Simulation summary

crystal & symmetry & case & theory & remark & result & observed \\
\hline
BiGa2AlN4 & Pm, no. 6 & - & PET-OMAD-S+D3(BJ) (machine-learned potential) & - & B0 153 GPa & - \\
GaAl3As3Sb & Ima2, no. 46 & - & vdW-DF-cx & doubtful: it includes the strain energy of another functional's geometry & formation energy -0.31 eV per atom & - \\
Mn2SnS4 & Cmmm, no. 65 & -1.2% (001) biaxial strain & PET-OMat-S (machine-learned potential) & - & strain energy 1.732 meV per atom; mean in-plane normal stress in the tension-positive convention -1.163 GPa & - \\
rhombohedral AlF3 & - & pressurized to 8 GPa & DFT (PBE) & - & lattice constant a 4.664 Å; unit cell dimension c 12.56 Å; mass density 3.535 g/cm^3; average distance from each atom to its closest neighbor 1.804 Å; shortest Al–X distance (X in the first shell) 1.804 Å; largest Al–ligand distance in the first coordination shell 1.804 Å & AlF3 (D0_14, R-3c) at ambient pressure: a = 4.92, c = 12.48 Å; AlF3 (R-3c) at ambient pressure: density = 3.197 g/cm³ (293 K) \\
InAs & - & -1% (001) biaxial strain & PET-OMat-S (machine-learned potential) & - & strain energy 1.397 meV per atom; mean in-plane normal stress in the tension-positive convention -0.739 GPa & - \\
Be3MgS2Te2 & R3m, no. 160 & - & DFT (PBE) & - & hole conductivity effective mass (directional harmonic mean) 0.385 m_0; Voigt–Reuss–Hill shear modulus 33.65 GPa; isotropic Young's modulus in the Voigt–Reuss–Hill (VRH) scheme 85.31 GPa; single-crystal elastic constant C11 109.3 GPa; single-crystal elastic constant C12 39.69 GPa & - \\
Pd2Au3Cu2Si3 & P2/m, no. 10 & uniaxial [010] strain of +1.6%, laterally clamped & MACE-MPA-0 (machine-learned potential) & - & strain energy 1.740 meV per atom; tension-positive uniaxial stress 2.119 GPa & - \\
rock-salt CsI & - & - & HSE06@PBE & - & computed Eg (direct) 4.942 eV & CsI (Pm-3m): band gap = 6.4 eV (host lattice of activated phosphor) \\
ZnSc2S4 & - & 2D sheet, with the lattice vectors of ZnIn2S4 & DFT-LDA & doubtful & E_vac − EF 6.95 eV & - \\
K3MnTi7O17 & Cm, no. 8 & - & PBE+U & - & net spin moment 0.14 μ_B/atom & - \\
MnWSb2 & P-3m1, no. 164 & pressurized to 6 GPa & DFT (PBEsol) & doubtful: the k-mesh, or the interpolation on it, may be too coarse & density of states at the Fermi level 0.553 states/eV per atom; average vF 3.544 10⁵ m/s; spin polarization near the Fermi level -16.82 % & - \\
HfTiC2 & R-3m & -2.25% biaxial strain in the (0001) plane & vdW-DF-cx & - & density of states within about 0.2 eV of the Fermi energy 0.147 states/eV per atom & - \\
BiFeTa2O8 & Cm, no. 8 & +2% [010] uniaxial strain & PET-OMat-S (machine-learned potential) & - & cell volume per atom 13.2 Å3/atom & - \\
tetragonal ZrO2 & - & +3% (001) biaxial strain, out-of-plane dimension fixed & DFT (PBEsol) & - & computed band gap 3.47 eV & unstrained ZrO2 (tetragonal, P42/nmc): band gap = 5.8 eV \\
TaSeS & - & 2D sheet & DFT (PBEsol) & doubtful & E_vac − EF 5.62 eV & - \\
SnHfO3 & R-3, no. 148 & +3% (0001) biaxial strain & GW (G0W0@PBEsol) & - & computed Eg (direct) 4.687 eV & - \\
NbRh & Pmma, no. 51 & - & r2SCAN meta-GGA & - & formation energy -0.43 eV per atom & - \\
La4Rh3 & I-43d & - & r2SCAN meta-GGA & - & cell volume per atom 25.9 Å3/atom & volume = 25.70 Å³/atom (diffraction) \\
W2MoSi6 & C222, no. 21 & -0.5% [001] uniaxial strain & DFT (PBE) & - & largest Mo–ligand distance in the first coordination shell 2.700 Å; avg. transverse strain εT 0.141 % & - \\
CrNiAs & P-62m, no. 189 & - & DFT (PBEsol) & - & cell volume per atom 12.8 Å3/atom & volume = 13.09 Å³/atom (diffraction) \\
Y3Ga2N5 & R-3m, no. 166 & - & DFT-LDA & - & computed band gap 0.43 eV & - \\
Pb2WO5 & C2/m, no. 12 & - & LAK & - & cell volume per atom 18.1 Å3/atom & - \\
LuScNi4O8 & C2/m & - & HSEsol & - & computed band gap 0.00 eV & - \\
InAlNSb & R3m, no. 160 & pressurized to 4 GPa & DFT (PBEsol) & doubtful & average vF 5.185 10⁵ m/s & - \\
Co2Au & P63/mmc & at 6 GPa & DFT-LDA & - & net spin moment 1.17 μ_B/atom & - \\
Ba2CaZr3O9 & Cmmm, no. 65 & - & r2SCAN meta-GGA & doubtful: it includes the strain energy of another functional's geometry & formation energy -3.53 eV per atom & - \\
GaVO2Se2 & P-6m2, no. 187 & - & DFT-LDA & - & spin polarization near the Fermi level -15.40 %; maximum local spin moment 0.173 μ_B & - \\
Hf3ZrS5Se3 & Pm & +4.5% uniaxial strain along [100] & GLLB-SC & - & hole conductivity effective mass (directional harmonic mean) 0.359 m_0 & - \\
CrFeAs2 & Pmc2_1, no. 26 & - & DFT (PBEsol) & - & lattice constant a 3.227 Å; lattice constant b 6.045 Å; unit cell dimension c 5.510 Å; mass density 7.961 g/cm^3; average distance from each atom to its closest neighbor 2.347 Å & - \\
Ba10InAl10Pb & Pmm2, no. 25 & - & DFT (PBEsol) & - & cell volume per atom 31.3 Å3/atom & - \\
Sc5AlN6 & C2/m, no. 12 & +2% (001) biaxial strain & DFT (PBE) & - & strain energy 12.14 meV per atom; mean in-plane normal stress in the tension-positive convention 8.870 GPa & - \\
AlB2P3 & R32, no. 155 & - & PET-OMAD-S (machine-learned potential) & - & formation energy 0.14 eV per atom & - \\